Compound, Symmetry, System, Functional, Remark, Result, experiment
tetragonal Pt5FeZn4, "P4/mmm, No. 123", -, PET-OMat-S (machine-learned potential), -, second-order elastic constant C44 80.00 GPa; ν_VRH 0.334; polycrystalline longitudinal elastic wave velocity vl 4.227 km/s; transverse elastic wave velocity in the polycrystal 2.110 km/s; Debye temperature (elastic) 289.0 K, -
orthorhombic TaMoO5, "Pmma, No. 51", -, DFT-PBEsol, -, mean atomic volume 12.2 A^3/atom, -
TaPtSi, Pnma, +1.5% biaxial strain in the (001) plane, TASK, -, N(E) within ~0.4 eV of EF 0.440 states/eV per atom, -
GeSnSeTe, P63mc, -, DFT (LDA), -, CBM effective mass 0.30 m_e, -
tetragonal LaAlO, "P4/nmm, No. 129", -, DFT-HSE06, -, mean atomic volume 22.4 A^3/atom, -
bcc Fe, -, parallel (FM) spin order, AM05, -, computed bandgap energy 0.00 eV, "Fe (Im-3m): band gap = 0 eV (a metal, no gap)"
tetragonal Cu2AgSb, "P4/mmm, No. 123", -, MS0, -, formation energy 0.08 eV per atom, -
Ruddlesden-Popper Sr2TiO4, -, -, DFT-PBEsol, without LO-TO splitting, highest Γ-point phonon frequency 557 cm^-1, "highest zone-centre phonon = 578 cm⁻¹ (powder, Raman)"
Fe5Pt4Ni, P4/mmm, -1.5% uniaxial strain along [001], HSE12s, -, computed bandgap energy 0.00 eV, -
Cs2KVI6, Fm-3m, -, DFT (LDA), "doubtful: the average over energy may be far from the value at the Fermi level itself, and can even change the other way", N(E) within ~0.2 eV of EF 0.761 states/eV per atom, -
Co5Cu2Ag7, P4/mmm, -, MACE-MPA-0 (machine-learned potential), -, mean atomic volume 14.7 A^3/atom, -
Ni8CuAu3, P-6m2, at 3 GPa, EAM (force field), -, mean atomic volume 12.6 A^3/atom, -